compound & space group & case & functional & remark & result & expt. \\
\hline
rhombohedral Cd$_{5}$SeTe$_{4}$ & R3m & ε$_{biax}$ = -3.6% in the (0001) plane, all other strains zero & DFT-PBEsol & - & calculated band gap 0.4 eV & unstrained Cd5SeTe4 (alloy, F-43m): band gap 1.43 eV (photoluminescence) \\
trigonal cadmium sulfide (CdS) & P3m1 & (0001) biaxial strain, ε = +3% & DFT-r2SCAN & - & lattice parameter a 4.287 Å; unit-cell parameter c 33.01 Å; D$_{calc}$ 4.567 g/cm³; mean nearest-neighbour distance 2.562 Å; minimum distance from S to its nearest neighbors 2.559 Å; maximum first-shell bond length around sulfur 2.584 Å & unstrained CdS (P63mc): density 4.87 g/cm³ \\
FeSi-type osmium monosilicide & P2$_{1}$3 & - & DFT-PBE & - & lowest ω$_{opt}$(Γ) (< 0 if imaginary) 121.3 cm⁻¹ & - \\
HfVO4 & P21 & - & DFT (LDA) & doubtful & net magnetic moment μ 0.2 Bohr magnetons per atom & - \\
trigonal CSi$_{3}$ & P3m1 & uniaxially strained by +1% along [0001] & Tersoff (force field) & - & lowest ω$_{opt}$(Γ) (< 0 if imaginary) 202.4 cm⁻¹ & - \\
orthorhombic InGaP$_{2}$ & Pmc2$_{1}$ & Pm-type order, 67% pairs of dissimilar atoms & DFT (LDA) & doubtful: it includes the strain energy of another functional's geometry & total energy with respect to the P3m1-ordered phase -17.99 meV atom⁻¹ & - \\
hexagonal HfTaCr$_{4}$ & P6$_{3}$/mmc & - & DFT-PBE & - & lattice parameter a 4.956 Å; unit-cell parameter c 16.16 Å & - \\
orthorhombic zirconium silicate (ZrSiO$_{4}$) & Cmmm & - & DFT-HSE06 & - & calculated minimum vertical band gap 3.026 eV & - \\
triclinic Rb$_{3}$Mn$_{2}$VO$_{6}$ & P$\bar{1}$ & - & PBE+U & - & heat of formation -2.0 eV/atom & - \\
rock-salt CdTe & Fm-3m & -4.5% biaxial strain in the (001) plane & DFT-PBEsol & - & cell volume per atom 25 Å³ per atom & unstrained CdTe (F-43m): volume 34.01 Å³/atom (diffraction) \\
cubic Fe$_{4}$Co$_{3}$Pd & Im$\bar{3}$m & - & DFT (LDA) & - & net magnetic moment μ 2.1 Bohr magnetons per atom & - \\
tetragonal W$_{3}$MoO$_{12}$ & P4 & uniaxially strained by -1% along [001] & DFT-PBE & - & mean transverse normal strain 0.172 % & - \\
tetragonal YBaCuRuO$_{5}$ & P4mm & ε$_{biax}$ = +1.6% in the (001) plane, all other strains zero & PET-OMat-S (machine-learned potential) & - & strain energy per atom 8.482 meV atom⁻¹; average of the two in-plane principal stresses (tension taken as positive) 6.116 GPa & - \\
orthorhombic Pb$_{2}$ZrHfO$_{6}$ & Pmm2 & - & DFT-r2SCAN & - & calculated minimum vertical band gap 3.015 eV & - \\
tetragonal MoGeSi & I4mm & (001) biaxial strain, ε = +1.6% & DFT (LDA) & - & cell volume per atom 14 Å³ per atom & - \\
Ru11Mo & Pmm2 & - & SevenNet-0 (machine-learned potential) & without LO-TO splitting & highest optical phonon frequency at Γ 240 cm⁻¹ & - \\
orthorhombic IrTiSi$_{2}$ & Pmn2$_{1}$ & - & DFT-PBEsol & - & total DOS at the Fermi energy 0.608 states/eV per atom & - \\
monoclinic W$_{3}$MoS$_{4}$Se$_{4}$ & Cm & +4.5% shear, axes [001] and [010] & PBE+D3(BJ) & - & calculated band gap 0.8 eV & - \\
cubic SnHfO$_{3}$ & - & - & DFT-PBEsol & without LO-TO splitting & highest optical phonon frequency at Γ 595 cm⁻¹ & - \\
ScInAl2As4 & P3m1 & +1.5% biaxial strain in the (0001) plane & DFT (LDA) & - & calculated minimum vertical band gap 0.846 eV & - \\
HgInSnO4 & Pmc21 & - & SCAN & - & calculated band gap 0.0 eV & - \\
trigonal In$_{2}$NP & P3m1 & uniaxially strained by +0.8% along [1$\bar{1}$00] & PBE+D3 & - & cell volume per atom 21 Å³ per atom & - \\
tetragonal Ag$_{2}$InVO$_{5}$ & P4mm & - & PW91 & doubtful & density of states N(E) averaged over approximately E$_{F}$ ± 0.2 eV 0.225 states/eV per atom & - \\
rhombohedral AgTaS$_{3}$ & R3c & - & DFT-PBE & - & lowest ω$_{opt}$(Γ) (< 0 if imaginary) 41.90 cm⁻¹ & - \\